First-principles data

Calculations on pyrophanite (TiMnO<sub>3</sub>) (space group R-3, No. 148) with PBE (remark: not the ground state) yield a magnetic moment of 1.00 μB per atom.

With rev-vdW-DF2, we obtain for ordered GeS<sub>0.5</sub>Se<sub>0.5</sub> (space group Pmn2<sub>1</sub>, No. 31) (remark: without LO-TO splitting) a highest-frequency Γ mode without LO–TO splitting of 291 cm-1.

Calculations on ZnBi<sub>2</sub>TiO<sub>6</sub> (space group P4mm, No. 99) with WC (remark: doubtful: it includes the strain energy of another functional's geometry) yield a ΔH<sub>f</sub> of -1.81 eV/atom.

With HSE06@PBE, we obtain for W4S5Se3 (space group Pm) (+1% biaxial strain in the (001) plane) a calculated band gap of 1.28 eV.

Calculations on NiP<sub>2</sub>O<sub>6</sub> (space group P-31m, No. 162) with PBEsol (remark: not the ground state) yield an atomic volume of 8.4 Å³/atom.

With PBE, we obtain for NiAs-type MnSe (space group P63/mmc) (+2% biaxial strain in the (0001) plane) a cell length a of 3.860 Å, a lattice parameter c of 6.069 Å, a density of 5.678 g/cm³, an average nearest-neighbour interatomic distance of 2.696 Å, a minimum first-shell coordination distance d<sub>min</sub> of Mn of 2.696 Å and a first-shell Mn bond distance (max.) of 2.696 Å. Experimentally, unstrained MnSe (Fm-3m) has a density of 5.55 g/cm³ (288 K). Experimentally, unstrained MnSe (NiAs type, P63/mmc) has a = 3.87, c = 6.3 Å (powder, 4.2 K, neutron diffraction).

Calculations on CCTO (CaCu<sub>3</sub>Ti<sub>4</sub>O<sub>12</sub>) with SevenNet-0 (machine-learned potential) yield an atomic volume of 10.4 Å³/atom. In experiments on it, the volume is 10.09 Å³/atom (diffraction).

Calculations on Co4Hf4Si7 (space group I4/mmm) with PET-MAD-S 1.6 (machine-learned potential) yield an atomic volume of 13.6 Å³/atom.

Calculations on RbAsTe<sub>2</sub> (space group P4/mbm, No. 127) with PET-MAD-S 1.6 (machine-learned potential) yield an atomic volume of 36.8 Å³/atom.

Calculations on Sr<sub>2</sub>GaTaO<sub>6</sub> (space group I4/m, No. 87) (-1% [001] uniaxial strain) with PBEsol (remark: without LO-TO splitting) yield a highest-frequency Γ mode without LO–TO splitting of 845 cm-1.

Calculations on RuCo<sub>4</sub>Si<sub>10</sub> (space group Immm, No. 71) ((001) in-plane biaxial strain of +1.5%, no out-of-plane cell relaxation) with PBE yield a calculated band gap of 0.00 eV.

With PBE, we obtain for ordered Sc<sub>0.6</sub>In<sub>0.2</sub>Al<sub>0.2</sub>N (space group Cm, No. 8) (remark: doubtful: it includes the strain energy of another functional's geometry) a ΔH<sub>f</sub> of -1.29 eV/atom.